Simulation summary

## CsCl-type AlRu
rev-vdW-DF2 results
energy of formation: -0.63 eV per atom
observed: formation enthalpy = -124.1 kJ/mol (powder, direct synthesis calorimetry)

## rhombohedral SbI3 in R-3, no. 148, on the lattice of AsI3
PBEsol+D3(BJ) results
mean electron mass: 0.46 electron masses

## monoclinic Ag3Cu3Sn2 in Pm, no. 6, +2% uniaxial strain along [001], other dimensions held
PBE+D3(BJ) results
density of states within about 0.2 eV of the Fermi level: 0.263 states/eV per atom

## rhombohedral AgGaSeTe in R3m, no. 160
DFT (LDA) results
volume: 24.4 Å³ per atom

## tetragonal Y4Pd4AlBi in P4/m, no. 83
MACE-MPA-0 (machine-learned potential) results
remark: without LO-TO splitting
top optical phonon: 184 cm⁻¹

## orthorhombic ZrTi3O8 in C222, no. 21, +1% uniaxial strain along [001]
MACE-MPA-0 (machine-learned potential) results
energy relative to the unstrained cell: 0.665 meV/atom
uniaxial stress, positive in tension: 1.692 GPa

## tetragonal PbHfO3 in P4mm, no. 99
DFT (LDA) results
volume: 13.7 Å³ per atom
observed: PbHfO3 (Pbam): volume = 14.12 Å³/atom (diffraction)

## Ba2CoWO6 in Fm-3m, -1.5% biaxial strain in the (001) plane
DFT (PBE) results
net moment: 0.30 μB per atom
observed: unstrained Ba2CoWO6 (Fm-3m): saturation moment per atom = 0.21 μB (in a saturating field, 1.6 K, pulsed-field magnetization)

## cubic BaCl2 in Fm-3m, no. 225, +1% uniaxial strain along [001]
DFT (PBEsol) results
lowest optical phonon at the zone centre (negative if imaginary): 129.4 cm⁻¹
mean electronic relative permittivity: 3.023

## MoReS2Te2 in P-6m2, at 1.5 GPa
DFT (LDA) results
computed band gap: 0.00 eV

## γ-CuCl, -2% uniaxial strain along [001]
MACE-MPA-0 (machine-learned potential) results
remark: without LO-TO splitting
top optical phonon: 146 cm⁻¹
observed: unstrained CuCl (F-43m): highest zone-centre phonon = 173 cm⁻¹ (single crystal, 80 K, Raman)

## pyrargyrite Ag3SbS3 in R3c, -2.4% biaxial strain in the (0001) plane
DFT (LDA) results
remark: doubtful: the gap is so narrow that the bands may be crossed or inverted
computed smallest direct gap: 0.545 eV

## orthorhombic HfTi4N5 in Immm, no. 71, at 8 GPa
DFT (PBE) results
lattice constant a: 3.024 Å
lattice constant b: 4.282 Å
lattice constant c: 15.13 Å
density: 7.459 g/cm³
mean distance to the nearest neighbour: 2.113 Å
shortest distance from N to its first shell of neighbours: 2.099 Å

## monoclinic Y2GeSiO7 in Cm, no. 8, -1.5% uniaxial strain along [001]
DFT (r2SCAN) results
lattice constant a: 6.971 Å
lattice constant b: 9.133 Å
lattice constant c: 4.774 Å
density: 4.361 g/cm³
mean distance to the nearest neighbour: 1.779 Å
shortest distance from Ge to its first shell of neighbours: 1.733 Å

## monoclinic Pb3Hg2Te5 in C2/m, no. 12, -1.2% biaxial strain in the (100) plane
DFT (PBEsol) results
longest distance from Pb to its first shell of neighbours: 3.184 Å
strain normal to the (100) plane: 1.551 %

## trigonal Al4Te2SeS in P3m1, no. 156, on the lattice of Ga4Te2SeS
GW (G₀W₀@PBE) results
computed band gap: 1.35 eV

## GeSe, 2D form, +0.75% biaxial strain in its plane
PW91 results
electron affinity: 3.51 eV

## orthorhombic SnGeO2 in Cmc21, no. 36, at 1 GPa
HSE06@PBE results
computed smallest direct gap: 2.834 eV

## TiO2-II in Pbcn, no. 60, +3% biaxial strain in the (010) plane, other dimensions held
GFN1-xTB (tight binding) results
hole mass (harmonic mean over directions): 1.085 m_e
energy relative to the unstrained cell: 17.12 meV/atom
mean in-plane stress, positive in tension: 9.240 GPa
observed: unstrained TiO2 (anatase, I41/amd): hole mass = 0.8 m_e

## monoclinic In2GaSb3N6 in Cm, no. 8
DFT (PBEsol) results
volume: 17.0 Å³ per atom

## CuZnBiS4 in I-4, at 0.5 GPa
DFT (LDA) results
volume: 19.9 Å³ per atom

## orthorhombic Li4MoCo3P4 in Amm2, no. 38
DFT (PBE) results
density of states within about 0.4 eV of the Fermi level: 0.422 states/eV per atom

## HgGaSSe, 2D form
DFT (r2SCAN) results
remark: doubtful
work function: 6.12 eV

## Rh2O3 in R-3c
r²SCAN+D3(BJ) results
hole mass (harmonic mean over directions): 2.480 m_e